First-principles data

Crystal	Space group	System	Theory	Remark	Result	experimental value
rhombohedral Mg2Cd4ZnS7 (magnesium cadmium zinc sulfide)	R-3m, rhombohedral	under biaxial strain of +2% in the (0001) plane	PBE	-	computed smallest direct gap 0.595 eV	-
monoclinic NbWS3Se	C2/m, monoclinic	+1.5% (100) biaxial strain, out-of-plane dimension fixed	PBE+D3(BJ)	-	mean distance to the nearest neighbour 2.450 Å; shortest distance from Se to its first shell of neighbours 2.553 Å; longest distance from Se to its first shell of neighbours 2.584 Å	-
rhombohedral Y-Ag compound Y3Ag4	R-3, rhombohedral	-	r2SCAN	-	density 7.185 g/cm³; mean distance to the nearest neighbour 2.928 Å; lattice constant a 13.56 Å; lattice constant c 6.075 Å; mean distance from the Ag site to its first shell of neighbours 3.189 Å	-
tetragonal Fe-Pt compound FePt3	P4/mmm, tetragonal	ε_[001] = +0.8%, uniaxial	SevenNet-0 (machine-learned potential)	-	volume 14.6 Å³ per atom	unstrained FePt3 (Pm-3m): volume = 14.42 Å³/atom (diffraction)
tetragonal GeZrO3	I4/m, tetragonal	-	HSE06@PBE	-	computed band gap 3.04 eV	-
cubic ThO2 (thorium oxide)	Fm-3m, cubic	under biaxial strain of +1% in the (001) plane	PBEsol	-	static dielectric constant 20.8	unstrained ThO2 (Fm-3m): static permittivity = 18.9 (298 K)
monoclinic In4Al2N4AsP	Cm, monoclinic	ε_[010] = +2%, uniaxial	r2SCAN	-	computed band gap 0.00 eV	-
monoclinic LuGa3O6 (lutetium gallium oxide)	Cm, monoclinic	-	PBE	-	density 6.310 g/cm³; mean distance to the nearest neighbour 1.898 Å; lattice constant a 11.81 Å; lattice constant b 3.256 Å; lattice constant c 7.012 Å; β of the conventional cell 110.4 °	-
orthorhombic B4N3P	Imm2, orthorhombic	-	rSCAN	doubtful	hole mass (harmonic mean over directions) 0.421 m_e	-
NaAgClBr	R3m	-	PBEsol	-	lattice constant a 4.057 Å; lattice constant c 19.12 Å; density 4.502 g/cm³; mean distance to the nearest neighbour 2.790 Å; shortest distance from Na to its first shell of neighbours 2.789 Å; longest distance from Na to its first shell of neighbours 2.963 Å	-
trigonal Al2Te3 (aluminum telluride)	P-3m1, trigonal	ε_[11-20] = +1.2%, uniaxial	LDA	-	density of states within about 0.2 eV of the Fermi level 0.341 states/eV per atom	-
trigonal VPt2S3Se3	P3m1, trigonal	-	r2SCAN	-	magnetic moment 0.13 μB per atom	-